Computed values

With MS0, we obtain for a Hf6SnC(11-20) slab [R-3, rhombohedral] (thickness t = 12.7 Å) a work function of 3.57 eV.

With DFT-r2SCAN, we obtain for an Y3ZnN(100) slab [Cmcm, orthorhombic] (thickness t = 5.3 Å) a work function of 2.60 eV.

Calculations on the (010) surface of Mn3Ru2CoAs3 [Amm2] (16.5 Å film) with DFT-r2SCAN yield a work function of 4.23 eV.

With DFT-HSE06, we obtain for a Sc3Ru2Ir(10-10) slab [P-3m1, trigonal] (thickness t = 3.9 Å) a work function of 2.65 eV.

Calculations on a PtAg(10-11) slab [R-3m, rhombohedral] (thickness t = 4.8 Å) with HSEsol yield a work function of 5.17 eV.

With WC, we obtain for the (010) surface of Pt5AgZn6 [Cmmm] (6.0 Å film) (remark: doubtful) a work function of 4.69 eV.

Calculations on a (10-11) surface slab of Fe3Ga2 (about 8 Å thick, with copper in place of the outermost iron) with DFT-PBEsol yield a work function of 4.49 eV.

Calculations on the (001) surface of Pt8In [I4/mmm] (5.9 Å film) with DFT-PBEsol yield a work function of 5.56 eV.

With HISS, we obtain for a NbPtSi(010) slab [Pnma, orthorhombic] (thickness t = 7.6 Å) a work function of 4.66 eV.

With DFT (LDA), we obtain for a Ti3Al(100) slab [Pmmn, orthorhombic] (thickness t = 9.2 Å) a work function of 4.56 eV.

Calculations on a (10-10) surface slab of YPt2Sn (around 12 Å in thickness) with optPBE-vdW yield a work function of 4.00 eV.

With PBEsol+SOC, we obtain for the (110) surface of Fe2PtAu [P4/mmm] (3.8 Å film) a work function of 4.93 eV.

Calculations on a LaBi2Sb2(010) slab [Cmcm, orthorhombic] (thickness t = 13.7 Å) with DFT-PBEsol yield a work function of 4.09 eV.

Calculations on the (11-20) surface of EuAuAs [P63/mmc] (6.6 Å film) with HISS yield a work function of 4.29 eV.

With DFT-r2SCAN, we obtain for a Ti6Sn2O(111) slab [Fm-3m, cubic] (thickness t = 14.3 Å) a work function of 4.29 eV.

Calculations on a TiCoGe(100) slab [Pnma, orthorhombic] (thickness t = 12.3 Å) with DFT (LDA) yield a work function of 3.05 eV.

With DFT-r2SCAN, we obtain for the (110) surface of VNi [P4/mmm] (10.6 Å film) a work function of 4.35 eV.

With DFT-r2SCAN, we obtain for a Ti3TaMn2(101) slab [P4/mmm, tetragonal] (thickness t = 11.3 Å) a work function of 3.70 eV.

Calculations on a Mg2Y(001) slab [I4_1/amd, tetragonal] (thickness t = 13.8 Å) with r²SCAN+D3(BJ)-ATM+SOC yield a work function of 3.03 eV.

With r²SCAN+rVV10, we obtain for a two-dimensional crystal of SnSi4C3Ge2 [Imm2, orthorhombic] (2-layer) (remark: doubtful) a work function of 5.08 eV.

Calculations on a two-dimensional crystal of 1T-PdSe2 [P-3m1, trigonal] (4-layer) with rVV10 yield a work function of 5.39 eV. Experiment gives PdSe2 (puckered pentagonal layered, Pbca) a work function of 4.88 eV (film, 20 layers, Kelvin probe force microscopy).

With DFT-r2SCAN, we obtain for a (101) surface slab of Hf2Ni2Ga (thickness t ≈ 12 Å (ordered-cell indices), Pt substitution at the outermost Ni sites) a work function of 3.68 eV.

With GAM, we obtain for the (100) surface of SrPtGa3 [Cmcm] (9.4 Å film) a work function of 3.67 eV.

With rVV10, we obtain for a two-dimensional crystal of HfSbSe4 [C2/m, monoclinic] (1-layer) (remark: doubtful) a work function of 5.85 eV.